Calculated properties

PBEsol run on AsGaPTl (Pmm2) finished: unit-cell parameter a = 4.080 Å, cell parameter along the b axis = 4.122 Å, c-axis lattice parameter = 5.893 Å, density = 6.366 g/cc, mean nearest-neighbour distance = 2.467 Å
PBE+D3(BJ) run on MoNbSe4 (P-6m2) finished: unit-cell parameter a = 3.349 Å, c-axis lattice parameter = 12.59 Å, density = 6.850 g/cc, mean nearest-neighbour distance = 2.561 Å, distance from selenium to the closest atom in its first coordination shell = 2.541 Å, longest Se bond length in the first coordination shell = 2.580 Å
PBE run on GaAlP2 (P3m1), +1.2% biaxial strain in the (11-20) plane finished: unit-cell parameter a = 3.912 Å, c-axis lattice parameter = 6.466 Å, density = 3.103 g/cc, mean nearest-neighbour distance = 2.389 Å, distance from aluminum to the closest atom in its first coordination shell = 2.386 Å, longest Al bond length in the first coordination shell = 2.414 Å
PBE run on Cd2MgZnS2Se2 (Fmm2), -0.8% uniaxial strain along [010] finished: unit-cell parameter a = 8.294 Å, cell parameter along the b axis = 8.295 Å, c-axis lattice parameter = 11.84 Å, density = 4.375 g/cc, mean nearest-neighbour distance = 2.472 Å, distance from selenium to the closest atom in its first coordination shell = 2.482 Å
PBEsol run on ordered Zr0.75Ti0.25O2 (P-4m2), at p = 2 GPa finished: unit-cell parameter a = 3.528 Å, c-axis lattice parameter = 10.27 Å, density = 5.843 g/cc, mean nearest-neighbour distance = 2.030 Å, distance from oxygen to the closest atom in its first coordination shell = 1.986 Å, longest O bond length in the first coordination shell = 2.049 Å
PBEsol run on ordered WS0.5Se1.5, nanosheet finished: unit-cell parameter a = 3.240 Å, cell parameter along the b axis = 5.607 Å, mean nearest-neighbour distance = 2.461 Å, z_max − z_min of the atomic positions = 3.400 Å
PBE+D3(BJ) run on 1T-HfSe2 (P-3m1), -1.6% biaxial strain in the (0001) plane finished: unit-cell parameter a = 3.656 Å, c-axis lattice parameter = 6.114 Å, density = 7.894 g/cc, mean nearest-neighbour distance = 2.654 Å, distance from hafnium to the closest atom in its first coordination shell = 2.654 Å, longest Hf bond length in the first coordination shell = 2.654 Å [experimental value: unstrained HfSe2 (1T, P-3m1): a = 3.76 Å (single crystal, 20 K, electron diffraction in EELS spectrometer); unstrained HfSe2 (P-3m1): density 7.46 g/cm³]
PBE run on ordered NiSi0.25Ge0.75 (Pm), +1.5% uniaxial deformation along [100] finished: unit-cell parameter a = 5.439 Å, cell parameter along the b axis = 3.403 Å, c-axis lattice parameter = 5.799 Å, density = 7.438 g/cc, mean nearest-neighbour distance = 2.344 Å, distance from germanium to the closest atom in its first coordination shell = 2.351 Å
PBE run on CdMn2Te3 (P3m1), -2% uniaxial deformation along [0001] finished: unit-cell parameter a = 4.218 Å, c-axis lattice parameter = 19.75 Å, density = 6.604 g/cc, mean nearest-neighbour distance = 2.922 Å, distance from cadmium to the closest atom in its first coordination shell = 3.025 Å, longest Cd bond length in the first coordination shell = 3.068 Å
PBE run on CN7Zr8 (C2/m) finished: unit-cell parameter a = 21.36 Å, cell parameter along the b axis = 3.261 Å, c-axis lattice parameter = 5.648 Å, density = 7.118 g/cc, mean nearest-neighbour distance = 2.296 Å, β angle of the conventional unit cell = 95.01 deg
PBEsol run on CoPd2PtSi4 (Pm), +2% uniaxial deformation along [010] finished: unit-cell parameter a = 5.399 Å, cell parameter along the b axis = 3.487 Å, c-axis lattice parameter = 5.889 Å, density = 8.675 g/cc, mean nearest-neighbour distance = 2.354 Å, distance from silicon to the closest atom in its first coordination shell = 2.306 Å
PBE run on CCu3Se (Amm2) finished: unit-cell parameter a = 3.985 Å, cell parameter along the b axis = 6.134 Å, c-axis lattice parameter = 5.338 Å, density = 7.168 g/cc, mean nearest-neighbour distance = 2.118 Å, distance from copper to the closest atom in its first coordination shell = 2.010 Å
PBEsol run on Ag3Cd (P63/mmc), +1.5% uniaxial strain along [0001] finished: unit-cell parameter a = 5.781 Å, c-axis lattice parameter = 4.825 Å, density = 10.37 g/cc, mean nearest-neighbour distance = 2.873 Å, distance from cadmium to the closest atom in its first coordination shell = 2.890 Å, longest Cd bond length in the first coordination shell = 2.941 Å
LDA run on Si2TaTi (Cmmm), under biaxial strain of +0.8% in the (010) plane finished: unit-cell parameter a = 3.538 Å, cell parameter along the b axis = 4.423 Å, c-axis lattice parameter = 7.504 Å, density = 8.061 g/cc, mean nearest-neighbour distance = 2.560 Å, distance from silicon to the closest atom in its first coordination shell = 2.541 Å
rev-vdW-DF2 run on MnBr2 (manganese bromide) (C2/m), at p = 1.5 GPa finished: unit-cell parameter a = 6.538 Å, cell parameter along the b axis = 3.776 Å, c-axis lattice parameter = 6.005 Å, density = 4.811 g/cc, mean nearest-neighbour distance = 2.653 Å, distance from manganese to the closest atom in its first coordination shell = 2.653 Å [experimental value: MnBr2 (P-3m1) at ambient pressure: density 4.4 g/cm³]
PBEsol run on MgO3Zn2 (Cmc2_1), under biaxial strain of -3% in the (001) plane finished: unit-cell parameter a = 3.164 Å, cell parameter along the b axis = 16.33 Å, c-axis lattice parameter = 5.338 Å, density = 4.891 g/cc, mean nearest-neighbour distance = 1.948 Å, distance from zinc to the closest atom in its first coordination shell = 1.955 Å
PBEsol run on cadmoselite (cadmium selenide), +1.5% uniaxial deformation along [0001] finished: unit-cell parameter a = 4.275 Å, c-axis lattice parameter = 7.118 Å, density = 5.641 g/cc, mean nearest-neighbour distance = 2.632 Å, distance from selenium to the closest atom in its first coordination shell = 2.632 Å, longest Se bond length in the first coordination shell = 2.644 Å [experimental value: unstrained CdSe (hexagonal, P63mc): density 5.655 g/cm³ (single crystal, 298 K); unstrained CdSe (wurtzite, P63mc): a = 4.3, c = 7.007 Å]
rev-vdW-DF2 run on ordered Sn0.25Ge0.75Se (Pm) finished: unit-cell parameter a = 4.417 Å, cell parameter along the b axis = 3.964 Å, c-axis lattice parameter = 11.21 Å, density = 5.520 g/cc, mean nearest-neighbour distance = 2.615 Å, β angle of the conventional unit cell = 90.44 deg
PBEsol run on AlLa2O6Sc (P4/mmm) finished: unit-cell parameter a = 5.482 Å, c-axis lattice parameter = 3.942 Å, density = 6.248 g/cc, mean nearest-neighbour distance = 2.065 Å, distance from aluminum to the closest atom in its first coordination shell = 1.851 Å, longest Al bond length in the first coordination shell = 1.971 Å
PBE+D3(BJ) run on demicheleite-(Br) (bismuth sulfobromide), under biaxial strain of +2% in the (010) plane finished: unit-cell parameter a = 8.318 Å, cell parameter along the b axis = 4.014 Å, c-axis lattice parameter = 9.903 Å, density = 6.447 g/cc, mean nearest-neighbour distance = 2.766 Å, distance from bismuth to the closest atom in its first coordination shell = 2.629 Å [experimental value: BiSBr (Pnma): a = 8.02, b = 4.01, c = 9.7 Å (diffraction, on the paper's own axes); unstrained BiSBr (Pnma): density 6.83 g/cm³ (298 K, X-ray)]
PBE+D3(BJ) run on ordered SnS1.5Te0.5 (P3m1), under biaxial strain of -2.4% in the (0001) plane finished: unit-cell parameter a = 3.657 Å, c-axis lattice parameter = 24.74 Å, density = 5.347 g/cc, mean nearest-neighbour distance = 2.642 Å, distance from tin to the closest atom in its first coordination shell = 2.576 Å, longest Sn bond length in the first coordination shell = 2.943 Å
PBE run on B12PbSn (P4/mmm), at p = 6 GPa finished: unit-cell parameter a = 4.158 Å, c-axis lattice parameter = 8.317 Å, density = 5.261 g/cc, mean nearest-neighbour distance = 1.877 Å
PBE run on MoO6Re (Cmmm) finished: unit-cell parameter a = 7.393 Å, cell parameter along the b axis = 12.82 Å, c-axis lattice parameter = 7.590 Å, density = 5.237 g/cc, mean nearest-neighbour distance = 1.886 Å, distance from molybdenum to the closest atom in its first coordination shell = 1.901 Å
PBEsol run on defect chalcopyrite HgGa2Se4 (I-4), +0.75% uniaxial strain along [001] finished: unit-cell parameter a = 5.711 Å, c-axis lattice parameter = 10.89 Å, density = 6.131 g/cc, mean nearest-neighbour distance = 2.458 Å, distance from gallium to the closest atom in its first coordination shell = 2.425 Å, longest Ga bond length in the first coordination shell = 2.432 Å [experimental value: unstrained HgGa2Se4 (I-4): density 6.1 g/cm³ (direct experimental density, not x-ray); unstrained HgGa2Se4 (defect chalcopyrite, I-4): a = 5.715, c = 10.78 Å (298 K)]
PBE run on anti-NiAs-type niobium nitride, relaxed from P63/mmc finished: unit-cell parameter a = 2.984 Å, c-axis lattice parameter = 5.569 Å, density = 8.269 g/cc, mean nearest-neighbour distance = 2.215 Å, shortest Nb–X distance (X any atom) = 2.215 Å [experimental value: a = 2.97, c = 5.55 Å (δ'); NbN (phase not stated): density 8470 kg/m³]
PBEsol run on ordered NaBr0.25Cl0.75 (Pm-3m) finished: unit-cell parameter a = 5.683 Å, density = 2.517 g/cc, mean nearest-neighbour distance = 2.841 Å, distance from bromine to the closest atom in its first coordination shell = 2.841 Å, longest Br bond length in the first coordination shell = 2.841 Å
PBEsol run on AlIn5P6 (P-4m2) finished: unit-cell parameter a = 4.109 Å, c-axis lattice parameter = 17.40 Å, density = 4.449 g/cc, mean nearest-neighbour distance = 2.503 Å
PBE run on delafossite AlAuO2 (R-3m), at p = 1.5 GPa finished: unit-cell parameter a = 2.861 Å, c-axis lattice parameter = 18.92 Å, density = 9.509 g/cc, mean nearest-neighbour distance = 2.121 Å, distance from oxygen to the closest atom in its first coordination shell = 1.916 Å, longest O bond length in the first coordination shell = 1.916 Å
PBEsol run on C5Si3Ti2 (P3m1), at p = 20 GPa finished: unit-cell parameter a = 3.079 Å, c-axis lattice parameter = 12.64 Å, density = 3.840 g/cc, mean nearest-neighbour distance = 1.867 Å, distance from silicon to the closest atom in its first coordination shell = 1.813 Å, longest Si bond length in the first coordination shell = 1.871 Å
r2SCAN run on HfO4Sn (Pmn2_1), at p = 20 GPa finished: unit-cell parameter a = 3.148 Å, cell parameter along the b axis = 9.402 Å, c-axis lattice parameter = 4.574 Å, density = 8.863 g/cc, mean nearest-neighbour distance = 2.008 Å, mean distance between the tin site and the 6 closest atoms = 2.021 Å
LDA run on N3NbTa2 (P-6) finished: unit-cell parameter a = 5.156 Å, c-axis lattice parameter = 2.876 Å, density = 12.46 g/cc, mean nearest-neighbour distance = 2.062 Å
PBEsol run on Si4TaTi (Amm2) finished: unit-cell parameter a = 3.573 Å, cell parameter along the b axis = 3.528 Å, c-axis lattice parameter = 13.58 Å, density = 6.621 g/cc, mean nearest-neighbour distance = 2.503 Å, distance from tantalum to the closest atom in its first coordination shell = 2.609 Å